When UAs (Fm-3m) is measured, the ordered moment is 1.9 μB (NaCl type, for U, type I phase, 63-127 K). When UAs [Fm-3m] is calculated with DFT (LDA), the mean density of states in a window of roughly ±0.2 eV centred on EF is 3.253 states/eV per atom, the avg. Fermi velocity vF is 1.172 10⁵ m/s, the spin polarization P close to the Fermi level is 68.22 %, the GH is 45.47 GPa, the polycrystalline Young's modulus (Hill) is 119.8 GPa and the largest atomic spin magnetic moment is 1.561 μB. In the lab, C10H16O5 (P1) at ambient pressure shows a volume of 8.60 Å³/atom (200 K, diffraction). When C₁₀H₁₆O₅ [P1] (under an applied pressure of 2 GPa) is calculated with PET-OMAD-S+D3(BJ) (machine-learned potential), the V/N is 7.2 A^3/atom.